BaMgOTe (space group P63mc); HSEsol; volume per atom: 26 A^3/atom
Fe2CuNaS4 (space group I-42m); DFT-r2SCAN; maximum local magnetic moment: 3.41 μ_B; spontaneous magnetization: 0.00 T
CrBa2F6 (space group I4/mmm); r2SCAN+U; computed smallest direct gap: 1.58 eV
Y2O3 (space group R-3c); DFT-HSE06; computed band gap E_g: 6.0 eV [experiment: Y2O3 (cubic, Ia-3): band gap 5.6 eV]
Hf3GeO8 (space group Pca21); r2SCAN, on the structure from HSE06, of the electrons alone, at long wavelengths; refractive index n (r2SCAN): 2.136; optical birefringence from the r2SCAN functional: 0.051
NbB3 (space group P63/mmc); DFT-r2SCAN; ρ_calc: 5.25 g cm⁻³; E_coh per atom: 6.69 eV atom⁻¹; total DOS at the Fermi energy: 0.392 per eV per atom
Ru2B (space group P63/mmc); DFT-r2SCAN; B_0: 319 GPa
Mg2YSe2I3 (space group C2/m); HSE06+D3; ΔH_f: -1.5 eV atom⁻¹
Mn3FeBeB3 (space group Pm); DFT-r2SCAN; volume per atom: 9 A^3/atom
CmWO3N (space group P-1); r2SCAN+rVV10; maximum local magnetic moment: 6.43 μ_B; spontaneous magnetization: 0.00 T; FM stabilisation energy against the most favourable competing order: -9 meV per magnetic atom
CuLuBaTe3 (space group Cmcm); r2SCAN+rVV10; ρ_calc: 6.99 g cm⁻³; energy relative to the most stable decomposition products: -33 meV per atom; E_coh per atom: 4.50 eV atom⁻¹
Zn5NiLa2 (space group Amm2); DFT-PBE; ΔH_f: -0.3 eV atom⁻¹
K2MgSi (space group Cmcm); DFT-r2SCAN; volume per atom: 34 A^3/atom
K2OHBr (space group P21/m); DFT-r2SCAN; ρ_calc: 2.54 g cm⁻³; energy relative to the most stable decomposition products: 3 meV per atom; E_coh per atom: 3.30 eV atom⁻¹
NiFeVO4 (space group Imma); r2SCAN+U; maximum local magnetic moment: 3.72 μ_B; spontaneous magnetization: 0.16 T; FM stabilisation energy against the most favourable competing order: -149 meV per magnetic atom [experiment: NiFeVO4 (spinel, Fd-3m): saturation moment per atom 0.1 μB (0 K)]
Rh3NiLi4O8 (space group R-3m); DFT-r2SCAN; volume per atom: 9 A^3/atom
VTlHBr2 (space group Cmcm); r2SCAN+U+rVV10; volume per atom: 24 A^3/atom
CrN2 (space group Fd-3m), no spin; DFT-r2SCAN; ΔH_f: 0.2 eV atom⁻¹
thortveitite (Sc2Si2O7); DFT-r2SCAN; modulus of rigidity (G): 78 GPa; Young's modulus: 204 GPa [experiment: Young's modulus 229 GPa (beta (type C), ceramic, 300 K, nanoindentation)]
ordered Sn0.5Ge0.5Se (space group Pmc21); DFT-PBE; net spin moment: 0.0 μ_B/atom
AlAsO4 (space group P2/c); DFT-r2SCAN; ΔH_f: -2.1 eV atom⁻¹ [experiment: AlAsO4 (P3121): formation enthalpy -1431.1 kJ/mol (298.15 K)]
LiTl2LuCl6 (space group Fm-3m); DFT-r2SCAN; volume per atom: 26 A^3/atom
BeMgI4 (space group I41/a); DFT-r2SCAN; computed band gap E_g: 4.0 eV
TaBO4 (space group Pmn21); DFT-r2SCAN; ΔH_f: -2.8 eV atom⁻¹
PtGeSe (space group Pca21); DFT-r2SCAN; volume per atom: 19 A^3/atom [experiment: volume 18.24 Å³/atom (diffraction)]
CrMn2Mg2O8 (space group Cm); r2SCAN+U; computed smallest direct gap: 1.15 eV
MnBF5 (space group I-4); r2SCAN+U; ρ_calc: 3.16 g cm⁻³
double perovskite NbCoSr2O6 (space group Fm-3m); r2SCAN+U; modulus of rigidity (G): 117 GPa; Young's modulus: 290 GPa
Li6Ge2O7 (space group P-1); DFT-HSE06; computed smallest direct gap: 5.33 eV
ordered GdGa0.5Al1.5 (space group R-3m); DFT-r2SCAN; volume per atom: 20 A^3/atom
Mo4Pr2O15 (space group P-1); r2SCAN+rVV10; volume per atom: 15 A^3/atom
CrNaRb2F6 (space group Fm-3m); r2SCAN+U; ΔH_f: -3.2 eV atom⁻¹